First-principles data

- hexagonal-diamond Ge [P63/mmc], +2.4% uniaxial strain along [11-20]: AM05 computed band gap 0.00 eV
- Cu2LiP2 [I4/mmm], ε = +2.4% along [001], all other strain components zero: DFT-PBE density of states within about 0.2 eV of the Fermi level 0.201 states/eV per atom, energy relative to the unstrained cell 4.488 meV/atom
- magnesium metavanadate [C2/m], uniaxial [100] strain of +1.6%: DFT-PBEsol longest distance from Mg to its first shell of neighbours 2.186 Å, mean transverse strain -0.120 %
- BPd5 [I4/mmm]: PET-OMat-S (machine-learned potential) formation energy -0.08 eV/atom
- Bi2Sb [C2/m], uniaxial [001] strain of +2%: DFT-PBEsol longest distance from Sb to its first shell of neighbours 3.366 Å, mean transverse strain -1.000 %
- Ge2V3C3Sn2 [P3m1]: DFT-PBE net magnetic moment 0.44 μB/atom
- AuRbSe [Cmcm], (100) in-plane biaxial strain of +1.6%: HSE06@PBE computed smallest direct gap 2.811 eV
- Cl2KPPb2 [P-6m2], under 8 GPa: PET-MAD-S 1.6 (machine-learned potential) (remark: without LO-TO splitting) highest zone-center phonon frequency 277 cm-1
- Ga3InN4 [P-43m]: RPBE computed band gap 1.12 eV; vs expt.: Ga3InN4 (alloy, P63mc): band gap 2.55 eV (film, 105 nm, 295 K, optical transmission)
- strontium tin oxide [Pm-3m], in the unit cell of SrTiO3: GW (G0W0@PBE) computed band gap 5.28 eV; vs expt.: unstrained SrSnO3 (Pnma): band gap 3.93 eV
- BrClH2Sr2 [P4mm], ε = +1.6% along [100], all other strain components zero: HSE06@PBE computed band gap 5.08 eV
- S3SiZn, 2D form: DFT (LDA) density of states at the Fermi level 0.224 states/eV per atom
- As6In10P3Sb [P1], +3% shear deformation between [001] and [100]: SevenNet-l3i5 (machine-learned potential) energy relative to the unstrained cell 2.309 meV/atom, shear stress 0.845 GPa
- Ba4HfO6 [R-3c], uniaxial [0001] strain of +0.5%: DFT-PBEsol volume 18.0 Å³/atom
- Cd2SnS2Se [P3m1], on the lattice of Cd2ZnS2Se: DFT-PBE mean distance to the nearest neighbour 2.492 Å, mean distance from the Sn site to its 4 nearest neighbours 2.657 Å
- ordered MnSe0.5Te0.5 [C222]: DFT-PBE (remark: doubtful: it includes the strain energy of another functional's geometry) formation energy -0.25 eV/atom